PET-MAD-S 1.6 (machine-learned potential) predicts that BrCsI<sub>2</sub>Sn perovskite (P4/mmm) (-1.5% uniaxial strain along [100]) (remark: without LO-TO splitting) has a highest phonon wavenumber at q = 0 (without LO–TO splitting) of 73 cm^-1.

r²SCAN0 gives TiSi2-type Al<sub>2</sub>Ru (-2% uniaxial strain along [100]) a computed smallest valence-to-conduction band gap at the same k-point of 2.582 eV.

r²SCANh predicts that hafnium titanium oxide (HfTiO<sub>4</sub>) (P2<sub>1</sub>/c) (-2% uniaxial strain along [100]) has a computed smallest valence-to-conduction band gap at the same k-point of 3.497 eV.

GGA-PBEsol predicts that the Co-Pt-Al compound CoPt<sub>2</sub>Al (R3m) (on the lattice of CoPt2Ni) has a c-axis Drude plasma frequency of 3.680 eV, a ⟨ρλ⟩ (orientational average) of 8.063 10⁻¹⁶ Ω m², an ab-plane ρ × λ of 6.232 10⁻¹⁶ Ω m² and a c-axis resistivity–mean free path product of 19.55 10⁻¹⁶ Ω m².

r²SCAN+D3(BJ) gives Mo<sub>3</sub>S<sub>6</sub>Se<sub>2</sub>W (Cm) (+4.5% biaxial strain in the (100) plane, other dimensions held) a strain energy per atom of 59.39 meV atom⁻¹ and a mean in-plane stress (negative in compression) of 10.64 GPa.

Experiment gives unstrained ZnS (10-layer polytype, P63mc) a volume of 19.76 Å³/atom (diffraction). GGA-PBE gives 10H-ZnS (P63mc) (+0.8% biaxial strain in the (0001) plane) a volume of 20.4 Å3/atom.

r²SCAN predicts that HgSTe4 (Pmmn) (remark: doubtful) has a N(E) within ~0.4 eV of E<sub>F</sub> of 0.480 states/eV per atom.

DFT-LDA predicts that w-BN (P6<sub>3</sub>mc) has a total-energy difference E − E_P63/mmc of -47.49 meV atom⁻¹.

When unstrained TiCu (P4/nmm) is measured, the volume is 14.22 Å³/atom (diffraction). PET-OMat-S (machine-learned potential) predicts that gamma-TiCu (P4/nmm) (-1.5% uniaxial strain along [110]) has a volume of 14.3 Å3/atom.

GGA-PBE predicts that ruthenium cobalt nickel silicide (RuCoNiSi<sub>6</sub>) (P3m1) (+2% biaxial strain in the (0001) plane) has a N(E) within ~0.2 eV of E<sub>F</sub> of 0.366 states/eV per atom.

rev-vdW-DF2 predicts that AsBInN (P3m1) (remark: doubtful: the cell's symmetry or starting geometry may have kept it from a lower structure) has a crystal density of 6.325 g/cc, an average nearest-neighbor distance of 2.098 angstrom, a lattice parameter a of 3.255 angstrom, a cell length c of 18.41 angstrom and a d<sub>avg</sub> (In site to first-shell neighbours) of 2.283 angstrom.

PET-OMat-S (machine-learned potential) gives C<sub>4</sub>Si<sub>3</sub>Ta (Cm) (+0.5% biaxial strain in the (100) plane) a volume of 11.0 Å3/atom.

PET-MAD-S 1.6 (machine-learned potential) gives hafnium zirconium carbide (Hf<sub>3</sub>ZrC<sub>4</sub>) (Cmmm) (+3% uniaxial strain along [100]) a volume of 12.9 Å3/atom.

HSE06@PBE predicts that Ge<sub>2</sub>HfO<sub>8</sub>Zr (P2) (+0.5% biaxial strain in the (100) plane) has a computed E<sub>gap</sub> of 5.47 eV.

HSE06@PBE gives pyrite-type CdS2 (Pa-3) (+3% uniaxial strain along [111], other dimensions held) a computed E<sub>gap</sub> of 2.02 eV.

PET-OMat-S (machine-learned potential) gives the Pt-Zn-Al compound Pt<sub>12</sub>ZnAl<sub>3</sub> (P4/mmm) a stiffness matrix element C44 of 94.16 GPa, an isotropic Poisson ratio (VRH) of 0.348, a longitudinal acoustic velocity (polycrystalline average) of 4.184 km/s, a speed of sound (shear waves, polycrystal) of 2.020 km/s and a Θ<sub>D</sub> (elastic) of 273.8 K.